Calculated properties

cubic BAs by PBE0 (remark: without LO-TO splitting) → highest zone-center phonon 721 cm-1 [lab value: highest zone-centre phonon 698 cm⁻¹ (zinc blende, single crystal, 294 K, Raman spectroscopy)]
delafossite LaCuO2 (space group R-3m, No. 166) by vdW-DF3-opt2 (remark: without LO-TO splitting) → highest zone-center phonon 635 cm-1 [lab value: highest zone-centre phonon 652 cm⁻¹ (3-layer polytype, powder, Raman)]
AlB2-type MgB2 (space group P6/mmm) by revTPSS (remark: without LO-TO splitting) → highest zone-center phonon 687 cm-1
rock-salt AgBr (space group Fm-3m, No. 225) by r2SCAN+rVV10 (remark: without LO-TO splitting) → highest zone-center phonon 92 cm-1 [lab value: highest zone-centre phonon 85 cm⁻¹ (25 K, far-infrared reflection)]
orthorhombic Al2W3O12 by BLYP (remark: without LO-TO splitting) → highest zone-center phonon 1002 cm-1
KPb2Cl5 (space group P21/c) by BLYP (remark: without LO-TO splitting) → highest zone-center phonon 209 cm-1
rutile MgF2 (space group P42/mnm, No. 136) by r2SCAN+D3 (remark: without LO-TO splitting) → highest zone-center phonon 525 cm-1 [lab value: highest zone-centre phonon 515 cm⁻¹ (polarized Raman scattering at room temperature)]
stannite Cu2ZnSnSe4 by r2SCAN+D3 (remark: without LO-TO splitting) → highest zone-center phonon 233 cm-1 [lab value: Cu2ZnSnSe4 (I-4): highest zone-centre phonon 236 cm⁻¹ (powder, Raman)]
gahnite (ZnAl2O4) by MS2 (remark: without LO-TO splitting) → highest zone-center phonon 778 cm-1 [lab value: highest zone-centre phonon 758 cm⁻¹ (single crystal, Raman)]
tetragonal TbPO4 by AM05 (remark: without LO-TO splitting) → highest zone-center phonon 1037 cm-1 [lab value: highest zone-centre phonon 1049 cm⁻¹ (zircon, single crystal, 298 K, highest Raman-active mode, B1g internal; 11 of 12 expected Raman modes observed, polarized Raman)]
TiS3 (space group P21/m) by MS2 (remark: without LO-TO splitting) → highest zone-center phonon 559 cm-1 [lab value: highest zone-centre phonon 559 cm⁻¹ (type B, Ag diatomic stretching mode, Raman scattering)]
rock-salt AgF (space group Fm-3m, No. 225) by revTPSS (remark: without LO-TO splitting) → highest zone-center phonon 195 cm-1 [lab value: zone-centre TO phonon 176 cm⁻¹ (low temperature)]